At the r2SCAN level, a (111)-oriented surface of strontium oxyorthosilicate (Sr$_{3}$SiO$_{5}$) (space group P4/ncc, No. 130) shows an E$_{surf}$ of 1.11 J m⁻².

At the r2SCAN+rVV10 level, a (101)-oriented surface of CaZnSe$_{2}$ (calcium zinc selenide) (space group Pmn2$_{1}$, No. 31) shows an E$_{surf}$ of 0.59 J m⁻².

According to PBEsol, with independent particles, MgTiIn2 (space group P4/mmm) (gap: HSE06, wavelength: 365, period: 100, width: 30, height: 150) has a real part of the film's complex refractive index at 365 nm of 3.35 and a film extinction coefficient at 365 nm of 3.49.

According to r2SCANh, BiGaO$_{3}$ (bismuth gallium oxide) (space group R3c, No. 161) (remark: without LO-TO splitting) has a highest-frequency Γ mode without LO–TO splitting of 711 cm-1.

According to r2SCAN, with independent particles, Sc$_{2}$Pt$_{3}$Si$_{2}$ (scandium platinum silicide) (space group Pbam, No. 55) (gap: HSE06) has a thickness for OD 3 at 193 nm of 53 nm, a real part of the film's complex refractive index at 193 nm of 1.76 and a film extinction coefficient at 193 nm of 2.02.

According to r2SCAN, cubic BaZrO3 (space group Pm-3m) has a ρ of 6.18 g/cc, a signed distance to the hull of all other phases (positive above) of -52 meV per atom and an E$_{coh}$ of 6.85 eV per atom. As measured, BaZrO3 (Pm-3m) has a density of 6.232 g/cm³ (perovskite type, X-ray cell volume).

At the r2SCAN+rVV10 level, Rh$_{2}$SnSb (rhodium tin antimonide) (space group Pmc2$_{1}$, No. 26) shows a modulus of rigidity of 70 GPa and an E of 181 GPa.

According to HSE06+D3, Cs2AgGaF6 (space group R-3m) has an average volume per atom of 17.9 Å^3/atom.

At the r2SCAN level, Sc$_{2}$Zr$_{3}$N$_{4}$ (scandium zirconium nitride) (space group P$\bar{3}$m1, No. 164) shows a spectral width of the hyperbolic region of 0.00 eV, a C* (CIE L*C*h) of 18, a CIE L* of 66.6, an a* (CIE 1976 L*a*b*) of 6, a b* of 17 and a smallest principal value of ħω_p of 2.78 eV.

At the r2SCAN+rVV10 level, Hg$_{3}$Bi$_{4}$Sb$_{2}$ (mercury bismuth antimonide) (space group P$\bar{1}$, No. 2) shows an average volume per atom of 30.7 Å^3/atom.

At the r2SCAN level, Pt3AuBi8 (space group R-3) shows a modulus of rigidity of 29 GPa and an E of 78 GPa.

At the r2SCAN+rVV10 level, GaTa$_{4}$Te$_{4}$Se$_{4}$ (space group F$\bar{4}$3m, No. 216) shows a ρ of 8.31 g/cc, a signed distance to the hull of all other phases (positive above) of -5 meV per atom, an E$_{coh}$ of 5.09 eV per atom and a DOS at the Fermi level of 0.69 per eV per atom.

At the r2SCAN level, intermetallic Mg$_{2}$Pt (space group I4/mcm, No. 140) shows a formation energy per atom of -0.74 eV per atom. In experiments on it, the formation enthalpy is -196 kJ/mol (at 298 K, by solution calorimetry).

According to Boltzmann equation in r2SCAN+rVV10, BiCuTe2 (space group Pnma) has a relative coherence contribution to the lattice thermal conductivity at 300 K (BTE, r2SCAN) of 6.08 %, a ratio of largest to smallest principal lattice thermal conductivity at 300 K from the phonon Boltzmann equation at the r²SCAN level of 2.72, a minimum principal component of κ$_{ph}$(300 K) from the BTE at the r²SCAN level of 0.66 W/m·K, an average relative linewidth ⟨Γ/ω⟩ at 300 K from the r2SCAN phonon Boltzmann equation of 3.13 % and a lattice thermal conductivity (κ$_{xx}$ + κ$_{yy}$ + κ$_{zz}$)/3 at 300 K (r2SCAN, BTE) of 1.20 W/m·K.

According to r2SCAN, Ni3Sn4 (space group C2/m) has a bulk modulus K of 113 GPa.

According to Boltzmann equation in r2SCAN, MgBeGe$_{2}$As$_{4}$ (space group I$\bar{4}$, No. 82) has a relative coherence contribution to the lattice thermal conductivity at 300 K (BTE, r2SCAN) of 0.24 %, a ratio of largest to smallest principal lattice thermal conductivity at 300 K from the phonon Boltzmann equation at the r²SCAN level of 1.05, a minimum principal component of κ$_{ph}$(300 K) from the BTE at the r²SCAN level of 21.66 W/m·K, an average relative linewidth ⟨Γ/ω⟩ at 300 K from the r2SCAN phonon Boltzmann equation of 0.61 % and a lattice thermal conductivity (κ$_{xx}$ + κ$_{yy}$ + κ$_{zz}$)/3 at 300 K (r2SCAN, BTE) of 22.44 W/m·K.

At the r2SCAN, from the optical spectrum level, intermetallic RhCu$_{2}$Ga$_{7}$ (space group P4/mnc, No. 128) shows an ω$_{p}$,intra of 3.73 eV.

According to r2SCAN+rVV10, Ba3V2O8 (space group R-3m) has a modulus of rigidity of 38 GPa and an E of 99 GPa.

At the r2SCAN level, HgGa$_{4}$As$_{4}$S (space group R3m, No. 160) shows a ρ of 5.78 g/cc, a signed distance to the hull of all other phases (positive above) of 13 meV per atom and an E$_{coh}$ of 3.05 eV per atom.

According to r2SCAN+rVV10 with independent particles and HSE06's gap, at long wavelengths, InSbBr6 (space group C2) has a long-wavelength birefringence in the independent-particle approximation of 0.049 and a long-wavelength refractive index (IPA) of 2.21.

At the r2SCAN level, NbPdSi (niobium palladium silicide) (space group Pnma, No. 62) shows a bulk modulus K of 209 GPa.

At the PBEsol, with the gap widened to HSE06's level, MgZn3Te4 (space group I-42m) shows an electronic dielectric constant with a scissor shift to the HSE06 band gap of 7.0 and a static dielectric constant with the band gap corrected to the HSE06 value of 9.9.

According to r2SCAN, the (110) surface of Fe7Ir (space group Im-3m) has an E$_{surf}$ of 2.51 J m⁻².

According to r2SCAN, Sr$_{4}$Os$_{6}$O$_{19}$ (strontium osmium oxide) (space group I23, No. 197) (remark: without spin-orbit coupling) has a calculated bandgap of 0.18 eV.

At the r2SCAN's bands fitted to HSE06's (with spin-orbit coupling) level, Rb5AgI4 (space group I4/mmm) shows a band-gap energy of the bands employed, from HSE06 with spin-orbit coupling (SOC) of 2.19 eV.

At the r2SCAN+U level, Ca4MnFe3O10 (space group P21/c) shows a ρ of 4.04 g/cc and a signed distance to the hull of all other phases (positive above) of 3 meV per atom.

At the r2SCAN level, a (221)-oriented surface of Sc$_{3}$BO$_{6}$ (space group Cmc2$_{1}$, No. 36) shows an E$_{surf}$ of 1.24 J m⁻².

At the r2SCAN+rVV10 level, the (11-1) surface of Sr5Ti2N6 (space group C2/c) shows an ionization energy of 2.43 eV.

According to r2SCAN, Pu$_{6}$Tl$_{2}$C (plutonium thallium carbide) (space group Fm$\bar{3}$m, No. 225) has a highest magnetic moment on any atom of 4.61 μB, a volume magnetization μ$_{0M}$ of 1.76 T, a magnitude of the spin polarization at the Fermi level of 64 % and an E(lowest non-FM order) − E(FM) of 124 meV per magnetic atom.

At the phonons alone in r2SCAN, at 300 K level, intermetallic Tb$_{3}$Ni$_{6}$Ga$_{2}$ (space group Im$\bar{3}$m, No. 229) shows an electron λ$_{mfp}$ (300 K, r2SCAN) of 2.5 nm.

According to r2SCAN, Nb3AlC2 (space group P63/mmc) has a logarithmic moment ω$_{log}$ of the Eliashberg spectral function at the r2SCAN level of 33.4 meV, a London magnetic penetration depth of the defect-free crystal from r2SCAN of 98 nm, a coherence length ξ of the defect-free superconductor calculated with the r2SCAN functional of 596 nm and a λ⟨ω²⟩ (r2SCAN) of 912 meV².

At the Boltzmann equation in r2SCAN, with Dy's mass set to 45 level, DyAgO$_{2}$ (dysprosium silver oxide) (space group R$\bar{3}$m, No. 166) (temperature: 300, mass of: Dy, mass: 45.0) shows an off-diagonal share of the phonon thermal conductivity at 300 K from r2SCAN Boltzmann transport with one atomic species assigned a different mass of 1.11 %, a relative weight of four-phonon processes in the scattering of heat-conducting phonons at 300 K after changing the mass of one atomic species (r2SCAN Boltzmann transport) of 21.4 %, a mean free path Λ$_{50}$ at which the normalized cumulative κ$_{lat}$ reaches 0.5 (r²SCAN BTE, one element's mass modified, T = 300 K) of 25.1 nm, an a-axis lattice thermal conductivity κ$_{lat}$ at 300 K with mass substitution on one element (r2SCAN, phonon BTE) of 15.45 W/m·K, a κ$_{L}$ along b at 300 K (r2SCAN, phonon BTE, modified mass for one element) of 15.45 W/m·K and a r²SCAN Boltzmann transport lattice thermal conductivity κ$_{lat}$ along c at 300 K with an artificial mass for one element of 18.72 W/m·K.